* Mn2FeTe3 [R-3c], +1.5% biaxial strain in the (0001) plane: PBEsol (remark: doubtful) density of states N(E) averaged over approximately EF ± 0.4 eV 1.062 states/eV per atom, spin polarisation of the electronic states near the Fermi level -38.52 %, E_strain 2.360 meV atom⁻¹
* BaCo3Mn4O12 [Im-3]: PBE+U lattice parameter a 7.520 Å
* Cd2SeS [P-4m2], +2% uniaxial strain along [100]: PBE mh* (harmonic average over directions) 0.224 mₑ
* MoNb [#10]: PBE+D2 heat of formation -0.07 eV per atom
* Mn2NF [#166]: PBEsol (remark: not the ground state) cell volume per atom 10.1 A^3/atom
* FeCoPt2B4 [Pm], +1.6% biaxial strain in the (100) plane, other dimensions held: LDA E_strain 7.816 meV atom⁻¹, direction-averaged in-plane stress σip (positive for tension) 8.200 GPa
* HgZn7SeTe7 [Pm], -2% uniaxial strain along [001]: PBE mh* (harmonic average over directions) 0.192 mₑ, E_strain 2.942 meV atom⁻¹, uniaxial stress σ (positive in tension) -1.529 GPa
* MgSiTa2O8 [#3]: MACE-MPA-0 (machine-learned potential) (remark: without LO-TO splitting) top zone-centre optical mode 841 cm⁻¹
* Ba2ZrSnO6 [P4/mmm], -3% uniaxial strain along [001], other dimensions held: HSE06@PBE theoretical smallest direct gap 4.795 eV; vs measured: unstrained BaZr0.5Sn0.5O3 (alloy, Pm-3m): band gap = 4.2 eV (UV-vis diffuse reflectance at room temperature)
* Ni3RuN [#12]: PBE density 8.937 g/cm³, average distance from each atom to its closest neighbor 1.907 Å, lattice parameter a 8.551 Å, unit cell dimension b 5.924 Å, unit-cell parameter c 4.282 Å, angle β between the conventional lattice vectors a and c 93.95 degrees
* Zn6Cd2S7Se [#8], ε_biax = +1.5% in the (010) plane: PBEsol mh* (harmonic average over directions) 0.406 mₑ, E_strain 3.317 meV atom⁻¹, direction-averaged in-plane stress σip (positive for tension) 1.821 GPa
* VNbO4 [I-4m2], -2.25% uniaxial strain along [001]: PBE density of states N(E) averaged over approximately EF ± 0.2 eV 0.584 states/eV per atom, spin polarisation of the electronic states near the Fermi level 90.32 %, largest local magnetic moment (spin contribution) 1.693 Bohr magnetons, E_strain 2.502 meV atom⁻¹, uniaxial stress σ (positive in tension) -2.047 GPa